Q: What does MACE-MPA-0 (a learned potential that was trained on PBE), at its own relaxed structure and not DFT's give for OsO4 (C2/c)?
A: The mean atomic volume is 21.4 Å³/atom.
Measurements on OsO4 (C2) find a volume of 16.43 Å³/atom (diffraction).

Task: estimate the vdW-DF2 result for cubic CaTiO3 (Pm-3m).
Answer: mean atomic volume 12.1 Å³/atom
Experimentally, CaTiO3 (Pnma) has a volume of 11.18 Å³/atom (298 K, diffraction).

Q: What does rVV10 give for PrFe4P12 (Im-3)?
A: The mean atomic volume is 14.6 Å³/atom.
Experiment gives it a volume of 14.03 Å³/atom (diffraction).

Q: What does r2SCAN give for Cu2CoSnS4 (I-42m)?
A: The mean atomic volume is 19.4 Å³/atom.
In the lab, it shows a volume of 19.63 Å³/atom (diffraction).